| crystal | symmetry | case | experiment | method | result |
|---|---|---|---|---|---|
| Fe2Au5Si (iron gold silicide) | Pbam | same cell size and shape as Fe2Rh5Si | - | PBEsol+DMFT | calculated bandgap 0.0 eV |
| intermetallic In3Y4Fe2 | P2/m | - | - | MACE-MPA-0 (machine-learned potential) | shear modulus (VRH average) 32.49 GPa; aggregate Young's modulus Y (VRH) 81.90 GPa; Hill-averaged Poisson ratio 0.260; speed of sound (longitudinal, polycrystalline) 3.995 km s⁻¹; polycrystalline shear wave velocity 2.274 km s⁻¹; elastic-constant Debye temperature T_D 261.5 K |
| PdSiS | Pca21 | - | - | r2SCAN | calculated bandgap 0.6 eV |
| Xe (xenon) | P63/mmc | P = 3 GPa | Xe (Fm-3m) at ambient pressure: band gap = 9.33 eV (limit of the j=3/2 exciton series) | HSE06+D3 | calculated minimum direct band gap 7.612 eV; hole effective mass m_h* harmonically averaged over directions 0.987 m₀ |
| ZrMo2O8 (zirconium molybdate) | C2/m | - | - | HSE06+BSE | binding energy of the lowest zero-momentum exciton 0.886 eV; photon energy of the first optically allowed exciton resonance 3.641 eV; refractive index at 589 nm including excitonic effects 2.255 |
| CsRbNa2SeS | Amm2 | - | - | HSE06 | calculated bandgap 3.1 eV |
| intermetallic HfAuAg4 | F-43m | - | - | PET-MAD-S 1.6 (machine-learned potential) | V/N 18 Å³/atom |
| Cd3STe2 | Imm2 | -1% biaxial strain in the (001) plane | - | WC | V/N 30 Å³/atom |
| PbBi2S4 | R-3m | - | - | vdW-DF3-opt1 | calculated minimum direct band gap 0.762 eV |
| UO2F2 (uranyl fluoride) | R-3m | - | - | rVV10 | hole effective mass m_h* harmonically averaged over directions 4.793 m₀ |
| PbZnS2 | I-42d | - | - | PET-OMAD-S (machine-learned potential) | elastic stiffness c11 115.6 GPa; elastic stiffness c12 62.86 GPa; elastic stiffness c13 40.95 GPa; elastic stiffness c33 23.95 GPa; elastic stiffness c44 11.38 GPa |
| B2 strontium sulfide | - | P = 1.5 GPa | - | PBEsol | electron effective mass m* 0.32 m₀ |
| LaAuO2 (lanthanum gold oxide) | Pnnm | biaxially strained by +1.5% in the (010) plane | - | AM05 | V/N 17 Å³/atom |
| HfNbS3Te | P3m1 | -1.5% [1-100] uniaxial strain | - | r²SCAN+rVV10 | ⟨ε_⊥⟩ 0.343 % |
| LiAlO2 (lithium aluminate) | I-42d | I-4 configuration | LiAlO2 (phase not stated): refractive index = 1.624 (at 589 nm, in the basal plane) | HSE06+BSE | refractive index at 589 nm including excitonic effects 1.727 |
| Au8Ba2Bi3P (gold barium bismuth phosphide) | Pm | - | - | PBEsol | V/N 24 Å³/atom |